AlGa₂P₃ [I4̄m2]; PBE0@PBE; theoretical energy gap 2.87 eV
Al₂CuPt [P2/m]; PW91; theoretical energy gap 0.00 eV
cubic zirconium(III) nitride, +2.4% biaxial strain in the (001) plane; PBEsol; theoretical energy gap 0.00 eV [lab value: unstrained ZrN (Fm-3m): band gap = 0 eV (a metal, no gap)]
hafnium zirconate [P4̄m2], -2.25% biaxial strain in the (001) plane, other dimensions held; HSE06@PBE; theoretical energy gap 6.37 eV